At the DFT (PBE) level, rock-salt silver monochloride (No. 225) (relaxed from the rocksalt structure) shows an average volume per atom of 22.4 Å3/atom. Experiment gives it a volume of 21.33 Å³/atom (diffraction).
At the DFT-LDA level, Al$_{4}$WTi (No. 22) shows an average DOS within approximately ±0.2 eV of the Fermi level of 1.085 states/eV per atom and a maximum site-projected spin moment of 0.001 μB.
According to DFT (PBEsol), stishovite (silicon(IV) oxide) (-3.6% [110] uniaxial strain) has an average volume per atom of 7.6 Å3/atom. In the lab, unstrained SiO2 (P42/mnm) shows a volume of 7.75 Å³/atom (diffraction).
According to DFT (PBEsol), Mo$_{2}$Ba$_{3}$O$_{7}$ (No. 139) (-1% biaxial strain parallel to (110)) has an average volume per atom of 14.1 Å3/atom.
At the DFT (PBE) level, body-centered cubic gold shows an average DOS within approximately ±0.2 eV of the Fermi level of 0.294 states/eV per atom, an average electron speed at the Fermi level of 13.70 10⁵ m/s, a single-crystal elastic constant C11 of 135.6 GPa, a single-crystal elastic constant C12 of 145.1 GPa and a single-crystal elastic constant C44 of 56.62 GPa.
At the r2SCAN meta-GGA level, TaNb$_{2}$ZrSi$_{8}$ (No. 21) (+3.6% biaxial (001) strain at constant perpendicular cell length) shows an average distance from each atom to its closest neighbor of 2.627 Å, a min. Zr–1NN distance of 2.719 Å and a longest Zr–neighbour distance in the first coordination sphere of 3.362 Å.
According to SevenNet-l3i5 (machine-learned potential), Pd3Ru2NiSi3 (Pm) has an average volume per atom of 13.7 Å3/atom.
According to r2SCAN+rVV10, cubic barium titanium oxide (No. 221) has a G$_{H}$ of 122.4 GPa, a Hill Young's modulus E$_{H}$ of 301.2 GPa, a single-crystal elastic constant C11 of 326.8 GPa, a single-crystal elastic constant C12 of 115.7 GPa and a single-crystal elastic constant C44 of 135.2 GPa. In experiments on it, the Young's modulus is 120 GPa (cubic, ceramic, above Tc), the C11 is 214 GPa (cubic), the C12 is 140 GPa (cubic) and the C44 is 119 GPa (cubic). In experiments on BaTiO3 (tetragonal, P4mm), the shear modulus is 67 GPa (polycrystal, 293 K, isotropic average from single-crystal data).
At the DFT (PBEsol) level, ZrAl$_{2}$SrO$_{6}$ (No. 123) (under an applied pressure of 9 GPa) shows an electron band mass of 0.57 m₀.
At the DFT (PBE) level, Ti (P6/mmm) (+1% uniaxial strain along [11-20]) shows an average volume per atom of 17.2 Å3/atom. Measurements on unstrained Ti (P63/mmc) find a volume of 17.66 Å³/atom (diffraction).
At the DFT-LDA level, Ni$_{4}$Pt$_{3}$ (No. 8) (FM state) shows an average DOS within approximately ±0.4 eV of the Fermi level of 1.537 states/eV per atom, a spin polarization P close to the Fermi level of -47.13 % and a maximum site-projected spin moment of 0.801 μB.
At the PW91 level, Mn$_{4}$CaO$_{8}$ (No. 166) (-0.5% biaxial strain parallel to (0001)) shows a magnetization M of 0.77 Bohr magnetons per atom.
According to HSE06 hybrid DFT, HfGe$_{3}$O$_{8}$ (No. 71) has a computed bandgap energy of 3.56 eV.
At the PET-OMat-S (machine-learned potential) level, copper antimony ditelluride (No. 160) (remark: without LO-TO splitting) shows a top zone-centre optical mode of 180 cm⁻¹.
According to PET-OMat-S (machine-learned potential), NbZr$_{3}$C$_{4}$ (No. 221) has an E$_{form}$ of -0.83 eV atom⁻¹.
At the DFT (PBE) level, SnTiPb$_{2}$O$_{6}$ (No. 25) shows a cell length a of 4.034 Å, a unit-cell edge length b of 8.003 Å, a unit-cell parameter c of 4.277 Å, a D$_{calc}$ of 8.141 g/cm^3 and an average distance from each atom to its closest neighbor of 2.065 Å.
According to revPBE, MgZnO2 (P3m1) (-1.5% uniaxial strain along [0001]) has a computed smallest direct gap of 1.905 eV. In experiments on MgZnO2 (alloy, P63mc), the band gap is 4.5 eV (film).
At the DFT (PBE) level, Ge3Si3N8 (Pm) (+0.5% uniaxial strain along [100]) shows a cell length a of 7.912 Å, a unit-cell edge length b of 3.015 Å, a unit-cell parameter c of 7.898 Å, a D$_{calc}$ of 4.218 g/cm^3, an average distance from each atom to its closest neighbor of 1.781 Å and a min. Si–1NN distance of 1.743 Å.
At the DFT (PBE) level, FeLuTe$_{3}$ (No. 221) shows an E$_{form}$ of 0.01 eV atom⁻¹.
According to MEAM (force field), hcp copper (No. 194) (+1.5% biaxial strain parallel to (10-10)) has an average volume per atom of 12.0 Å3/atom. In the lab, unstrained Cu (Fm-3m) shows a volume of 11.50 Å³/atom (diffraction).
At the r2SCAN meta-GGA level, AgSb$_{2}$Au (No. 65) (remark: doubtful: it includes the strain energy of another functional's geometry) shows an E$_{form}$ of 0.29 eV atom⁻¹.
At the MACE-MPA-0 (machine-learned potential) level, RuTaO$_{4}$ (No. 14) shows a lowest zone-centre optic mode frequency (negative when imaginary) of -84.28 cm⁻¹.
At the MACE-MPA-0 (machine-learned potential) level, Ni$_{2}$NCl (No. 115) shows a single-crystal elastic constant C11 of 93.01 GPa, a single-crystal elastic constant C12 of 56.77 GPa, a single-crystal elastic constant C13 of 54.24 GPa, a single-crystal elastic constant C33 of 113.7 GPa and a single-crystal elastic constant C44 of -11.58 GPa.
At the PET-MAD-S 1.6 (machine-learned potential) level, Al$_{2}$Ga$_{2}$InSb$_{5}$ (No. 160) shows a lowest zone-centre optic mode frequency (negative when imaginary) of 29.38 cm⁻¹.